## β-MoB, (010) biaxial strain, ε = +0.5%
PET-OMat-S (machine-learned potential) results
atomic volume: 10.4 Å³/atom
experiment: unstrained MoB (I41/amd): volume = 10.23 Å³/atom (diffraction)

## Ga4AsBi3 in R3m
DFT-LDA results
atomic volume: 29.1 Å³/atom

## Hg3ZnSeTe3 in Pmm2, (001) biaxial strain, ε = +0.8%
DFT (PBEsol) results
atomic volume: 31.5 Å³/atom

## BeHgS2 in Cm, (001) biaxial strain, ε = +0.75%
PET-OMat-S (machine-learned potential) results
atomic volume: 19.9 Å³/atom

## CsScCdCl6 in P312
DFT-LDA results
atomic volume: 30.7 Å³/atom

## WRuPtPd in Pmmm
PET-MAD-S 1.6 (machine-learned potential) results
atomic volume: 14.7 Å³/atom

## MgCd2Bi2 in P-3m1
DFT (PBEsol) results
atomic volume: 27.8 Å³/atom

## RbKNaTiOF5 in Imm2
r2SCAN meta-GGA results
atomic volume: 14.8 Å³/atom

## Si4GeSn3 in Cm
DFT-LDA results
atomic volume: 24.4 Å³/atom

## BaMg2S3 in Immm
PET-OMat-S (machine-learned potential) results
atomic volume: 23.5 Å³/atom

## Ag2CoBr4 in I-42m
SevenNet-0 (machine-learned potential) results
atomic volume: 32.8 Å³/atom

## Cd4ZnSSe4 in R3m
DFT (PBEsol) results
atomic volume: 26.2 Å³/atom

## Ta2VCo in Immm
HSE06 hybrid DFT results
remark: doubtful
atomic volume: 15.6 Å³/atom

## Mg3ScAg4 in P4/mmm
SOGGA results
atomic volume: 18.0 Å³/atom

## Ca2MgRh2 in Immm
DFT (PBEsol) results
atomic volume: 20.8 Å³/atom

## Ra2TlTaO6 in Fm-3m
LAK results
atomic volume: 15.9 Å³/atom

## MgGa2Se4 in P-42m
TM results
atomic volume: 24.8 Å³/atom

## Cu2IrHg in P4/mmm
r2SCAN meta-GGA results
atomic volume: 14.3 Å³/atom

## BaBeSi in Pnma
DFT (PBEsol) results
atomic volume: 24.5 Å³/atom

## TaMo3N4 in P-3m1
optB88-vdW results
atomic volume: 10.4 Å³/atom

## AgRhSe2 in R-3m
r2SCAN meta-GGA results
atomic volume: 19.4 Å³/atom

## Sn in Cmcm
DFT-LDA results
atomic volume: 35.6 Å³/atom
experiment: Sn (I41/amd): volume = 27.06 Å³/atom (298 K, diffraction)

## TiMnCoSn in F-43m, (001) biaxial strain, ε = +1.5%
LAK results
atomic volume: 14.5 Å³/atom

## Zr2Ni2GaSb in I-42d
LDA+U results
atomic volume: 16.8 Å³/atom

## GeSi3 in P-4m2, at 0.5 GPa
r2SCAN meta-GGA results
atomic volume: 20.6 Å³/atom

## PbNb2O6 in C2/m, (001) biaxial strain, ε = +3%
DFT (PBEsol) results
atomic volume: 15.2 Å³/atom
experiment: unstrained PbNb2O6 (R3m): volume = 13.62 Å³/atom (diffraction)

## alpha-Zr in P63/mmc
optPBE-vdW results
atomic volume: 23.5 Å³/atom
experiment: volume = 23.28 Å³/atom (diffraction)

## Ta2NbRh9 in P-3m1
r2SCAN+rVV10 results
atomic volume: 14.3 Å³/atom

## RuSi2 in P4/mmm
HSE06 hybrid DFT results
atomic volume: 14.1 Å³/atom

## MnCo in Pm-3m, (110) biaxial strain, ε = +2.4%
HSE06 hybrid DFT results
remark: doubtful
atomic volume: 14.2 Å³/atom

## Mg6PdIn2 in P-62m
r2SCAN meta-GGA results
atomic volume: 21.1 Å³/atom

## InGaAlBSb4 in Pm
DFT (PBEsol) results
atomic volume: 27.2 Å³/atom